First-principles data

* Ta₄NbAu (Amm2): DFT-r2SCAN volume 18 Å³/atom
* Nb₈B₃C (C2/m): MACE-MPA-0 (machine-learned potential) volume 14 Å³/atom
* CsCl-type LiTl: r2SCAN+SOC volume 20 Å³/atom [observed: volume = 20.32 Å³/atom (diffraction)]
* Cd₄Zn₂SeS₃Te₂ (Cm): Stillinger-Weber (force field) volume 26 Å³/atom
* MgAg₂SiS₄ (I4̄2m): DFT-PBEsol volume 21 Å³/atom
* Cd₂HgSSeTe (C2): Stillinger-Weber (force field) volume 29 Å³/atom
* Mg4In5Ga (P4/mmm): DFT-r2SCAN volume 23 Å³/atom
* SnSi₄C₃Ge₂ (Imm2): r2SCAN+rVV10 volume 16 Å³/atom
* 9R-BaRuO₃ (R3̄m): DFT-r2SCAN volume 14 Å³/atom [observed: volume = 13.78 Å³/atom (diffraction)]
* Y₃CuAg₂ (P4/mmm): DFT-PBEsol volume 22 Å³/atom
* BaCaAu2 (Fm-3m): DFT (LDA) volume 26 Å³/atom
* AgZn₄ (I4/m): DFT-PBEsol volume 14 Å³/atom